CaAlF6 [Fm-3m] (uniaxial [111] strain of -0.75%) was studied in vdW-DF3-opt1, where its average volume per atom equals 16.4 A^3/atom. Within rVV10, Na2PtIBr5 [P1] is found to have an average volume per atom of 29.0 A^3/atom. Within PBEsol, KRuO3 [P4/mmm] is found to have an average volume per atom of 11.5 A^3/atom. Within PBEsol, ordered Ga0.75Al0.25N [P3m1] ((0001) in-plane biaxial strain of -2.4%) is found to have an average volume per atom of 10.8 A^3/atom. LiNi3 [Pm-3m] was studied in PBEsol, where its average volume per atom equals 10.4 A^3/atom. ordered Ga0.8Al0.2P0.4As0.6 [R3m] ((0001) in-plane biaxial strain of +1.5%) was studied in SevenNet-l3i5 (machine-learned potential), where its average volume per atom equals 22.9 A^3/atom. Within LDA, wurtzite InSb [P63mc] (uniaxial [0001] strain of +1.5%) is found to have an average volume per atom of 33.4 A^3/atom. In the lab, unstrained InSb (F-43m) shows a volume of 33.98 Å³/atom (diffraction). ordered In0.75Al0.25Sb0.25As0.75 [Cm] was studied in PBEsol, where its average volume per atom equals 28.2 A^3/atom.